r2SCAN predicts that PbMgP2 in #122 has a volume of 26.4 Å³ per atom.
PET-MAD-S 1.6 (machine-learned potential) gives PtY2 in #62 a volume of 24.9 Å³ per atom.
PBEsol gives HgCuAgGeS4 in #40 a volume of 21.2 Å³ per atom.
HSEsol predicts that Al3Co4Ti2 in #164 has a volume of 12.7 Å³ per atom.
OFR2 predicts that Li2PtH6 in Fm-3m has a volume of 8.0 Å³ per atom.
HSE06 gives wolframite-type NiMoO4 in P2/c (-3% biaxial strain in the (001) plane) a volume of 10.2 Å³ per atom.
HSE06 gives Cs2TeCl4Br2 in #139 a volume of 36.2 Å³ per atom.
LAK gives BeCN2 in #122 a volume of 9.5 Å³ per atom.
r²SCAN+D3(BJ) predicts that C14H10N4S4 in #12 (uniaxial [001] strain of -3.6%) has a volume of 10.7 Å³ per atom.
In experiments on Nb2Ca2O7 (P21), the volume is 12.75 Å³/atom (diffraction). MACE-MPA-0 (machine-learned potential) predicts that layered perovskite Nb2Ca2O7 in #4 has a volume of 13.3 Å³ per atom.
r2SCAN gives IrBa4Se6 in #167 a volume of 30.5 Å³ per atom.
PBEsol predicts that W7Ti2 in #164 (uniaxial [1-100] strain of +3.6%) has a volume of 15.7 Å³ per atom.
r2SCAN gives Cu3Mn2Ge in #194 (remark: not the ground state) a volume of 13.5 Å³ per atom.
PET-MAD-S 1.6 (machine-learned potential) gives BeCd6S3Te4 in #160 a volume of 28.9 Å³ per atom.
HSE06 predicts that CaMgTi4O10 in Amm2 has a volume of 13.9 Å³ per atom.
r2SCAN predicts that Li2Au2La in #139 has a volume of 21.2 Å³ per atom.